Simulation summary

- CsCl-type RuSi, at the lattice parameters of RuAl: MACE-MPA-0 (machine-learned potential) bulk modulus 178 GPa
- Cd3BeS2Se2 (Cmm2): DFT (PBEsol) bulk modulus 63 GPa
- Nb3TaC3Si (P3m1): MACE-MPA-0 (machine-learned potential) bulk modulus 258 GPa
- TiNbCo4 (F-43m): MACE-MPA-0 (machine-learned potential) bulk modulus 203 GPa
- InAl2As3 (P3m1): DFT (PBEsol) bulk modulus 66 GPa
- HfO2 (Fm-3m), at the lattice parameters of CeO2: DFT-LDA bulk modulus 98 GPa; vs experiment: unstrained HfO2 (PbCl2 type, Pnma): bulk modulus = 340 GPa
- CuIn4GaS8 (F-43m): PET-OMAD-S (machine-learned potential) bulk modulus 74 GPa
- MgCd2ZnO4 (P3m1): DFT (PBEsol) bulk modulus 112 GPa
- LaCo2Si (R-3m): PET-OMat-S (machine-learned potential) bulk modulus 80 GPa
- wolframite-type GaTaO4: DFT (PBEsol) bulk modulus 212 GPa
- BiSbSe3 (R3m): DFT-LDA bulk modulus 47 GPa
- ordered Ge0.375Si0.625 (Pmm2): PET-OMat-S (machine-learned potential) bulk modulus 74 GPa
- Cd3BeS3Se (R3m): PET-OMAD-S (machine-learned potential) bulk modulus 64 GPa
- rock-salt ScN: DFT-LDA bulk modulus 230 GPa; vs experiment: bulk modulus = 221 GPa (powder, synchrotron XRD in a diamond anvil cell to 53.9 GPa)
- GaAlAsSb (Pmm2): r2SCAN meta-GGA bulk modulus 63 GPa
- fcc Ag: DFT (PBEsol) bulk modulus 119 GPa; vs experiment: bulk modulus = 103.8 GPa (300 K, adiabatic)
- rock-salt ScSb (Fm-3m): PET-OMAD-S (machine-learned potential) bulk modulus 68 GPa; vs experiment: bulk modulus = 58 GPa (powder, synchrotron X-ray diffraction under pressure)
- ordered Sc0.5Ga0.5N (P4/mmm), at the lattice parameters of ScAlN2: PET-OMat-S (machine-learned potential) bulk modulus 238 GPa
- SiGe (P63/mmc): DFT (PBEsol) bulk modulus 74 GPa
- InGa4P5 (R3m): GFN1-xTB (tight binding) bulk modulus 71 GPa
- Ba2SnPbO6 (P4/mmm): DFT (PBEsol) bulk modulus 128 GPa
- MoSSe (P6_3mc): MACE-MPA-0+D3(BJ) (machine-learned potential) bulk modulus 71 GPa
- ZrNbC2 (P4/mmm): vdW-DF bulk modulus 244 GPa
- Cd3Mg3S5Se (P3m1): MACE-MPA-0 (machine-learned potential) bulk modulus 52 GPa
- ordered AlP0.2As0.8 (R3m): PET-MAD-S 1.6 (machine-learned potential) bulk modulus 70 GPa
- L12 PtFe3 (Pm-3m): DFT (PBEsol) bulk modulus 192 GPa
- open-framework Si (Si24): r2SCAN meta-GGA bulk modulus 85 GPa; vs experiment: bulk modulus = 91 GPa (powder, synchrotron X-ray diffraction in a diamond anvil cell)
- Au5CuSn6 (P-3m1): SevenNet-0 (machine-learned potential) bulk modulus 70 GPa
- Sn4S7Se (R3m): DFT-LDA bulk modulus 44 GPa
- simple cubic Ge (Pm-3m): TPSS bulk modulus 87 GPa; vs experiment: Ge (Fd-3m): bulk modulus = 77 GPa (298 K)
- TiAl3 (Pm-3m), at the lattice parameters of HfAl3: DFT (PBEsol) bulk modulus 79 GPa; vs experiment: unstrained TiAl3 (I4/mmm): bulk modulus = 97 GPa (ultrasonic pulse echo)
- ordered Si0.5Sn0.5 (Pm-3m): GFN1-xTB (tight binding) bulk modulus 159 GPa